Task: estimate the DFT-LDA result for GeAsSe (Pnna).
Answer: calculated smallest direct gap 1.212 eV

Q: What does r²SCAN+rVV10 give for the (001) facet of orthorhombic perovskite SrZrO3 (Pnma, orthorhombic) (thickness t = 8.6 Å)?
A: The calculated smallest direct gap is 4.088 eV.

Task: estimate the PBE+D4 result for the (0001) surface of alpha-quartz SiO2 (P3221) (5.5 Å film).
Answer: calculated smallest direct gap 3.844 eV
In experiments on bulk SiO2 (P42/mnm), the optical gap is 8.75 eV (single crystal, 290 K, optical absorption threshold).

Q: What does HSE06@PBE give for a 2D slab of Sn2SeTe (C2/m, monoclinic) (2-layer)?
A: The calculated smallest direct gap is 1.045 eV.

Q: What does HSE06@PBE give for the (010) surface of Cs2O6BrCl (Cm) (6.4 Å film)?
A: The calculated smallest direct gap is 5.939 eV.

Task: estimate the DFT-LDA result for a 2D slab of SnBiSbTe4 (R3m, rhombohedral) (1 monolayer).
Answer: calculated smallest direct gap 0.789 eV

Q: What does WC give for the (110) facet of AgInTe2 (I-42d, tetragonal) (thickness t = 4.5 Å)?
A: The calculated smallest direct gap is 1.657 eV.
When bulk AgInTe2 (I-42d) is measured, the smallest direct gap is 1.12 eV (300 K, absorption).

Task: estimate the DFT (PBE) result for the (110) facet of zincblende CdO (thickness t = 7.2 Å).
Answer: calculated smallest direct gap 0.632 eV
When bulk CdO (rock salt, Fm-3m) is measured, the smallest direct gap is 2.3 eV.

Task: estimate the DFT-LDA result for the (100) facet of tetragonal GeO2 (thickness t = 11.2 Å).
Answer: calculated smallest direct gap 1.841 eV
Experiment gives bulk GeO2 (rutile, P42/mnm) a band gap of 4.68 eV.

Q: What does DFT (PBE) give for a film with its surfaces parallel to the (100) planes of SnSiO4 (ca. 9 Å thick, in the ordered crystal's own setting)?
A: The calculated smallest direct gap is 1.840 eV.

Q: What does PBEsol+D3 give for a film with its surfaces parallel to the (110) planes of InSb (roughly 9 angstroms thick)?
A: The calculated smallest direct gap is 0.812 eV.

Q: What does PBE0@PBE give for a sheet of In2SeS (R3m) (4 layers)?
A: The calculated smallest direct gap is 1.919 eV.

Task: estimate the r2SCAN meta-GGA result for Sn2GeSi (R3m, rhombohedral).
Answer: calculated smallest direct gap 0.236 eV

Q: What does HSE06@PBE give for the (111) facet of antifluorite Mg2Ge (Fm-3m, cubic) (thickness t = 7.3 Å)?
A: The calculated smallest direct gap is 1.320 eV.
Experiment gives bulk Mg2Ge (antifluorite, Fm-3m) a smallest direct gap of 1.64 eV (E0 transition at k = 0, tentative assignment, electroreflectance).

Q: What does HSE06@PBE give for the (100) facet of SrI2 (Pnma, orthorhombic) (thickness t = 18.9 Å)?
A: The calculated smallest direct gap is 4.749 eV.

Task: estimate the DFT (PBEsol) result for the (100) facet of Li3SbO4 (I4/mmm, tetragonal) (thickness t = 6.2 Å).
Answer: calculated smallest direct gap 1.579 eV

Q: What does HSE06 hybrid DFT give for the (11-20) facet of PbSnSTe (R3m, rhombohedral) (thickness t = 4.4 Å)?
A: The calculated smallest direct gap is 1.941 eV.

Q: What does WC give for the (001) facet of cubic NiP2 (Pa-3, cubic) (thickness t = 5.4 Å)?
A: The calculated smallest direct gap is 0.387 eV.
As measured, bulk NiP2 (C2/c) has an optical gap of 0.73 eV (300 K, direct).

Task: estimate the GLLB-SC result for a 2D slab of PbBr2 (R-3m, rhombohedral) (3-layer).
Answer: calculated smallest direct gap 4.691 eV
Experiment gives bulk PbBr2 (Pnma) an optical gap of 3.97 eV (8 K, polarized reflectance).

Q: What does HSE06 hybrid DFT give for SnGeSTe (R3m, rhombohedral)?
A: The calculated smallest direct gap is 0.387 eV.

Q: What does HSE06 hybrid DFT give for GeS (R3m, rhombohedral)?
A: The calculated smallest direct gap is 0.428 eV.
In experiments on GeS (Pnma), the smallest direct gap is 1.6 eV (single crystal, room-temperature absorption).

Q: What does DFT (PBE) give for a film with its surfaces parallel to the (001) planes of TiO2 (roughly 9 angstroms thick)?
A: The calculated smallest direct gap is 2.852 eV.

Task: estimate the HSE06@PBE result for Sn2S3Se (Cm, monoclinic).
Answer: calculated smallest direct gap 1.920 eV

Task: estimate the HSEsol result for the (11-20) facet of 2H delafossite AgCoO2 (thickness t = 5.8 Å) (remark: doubtful: the step to a band edge, which was taken from another method's bands, may not hold here).
Answer: calculated smallest direct gap 2.194 eV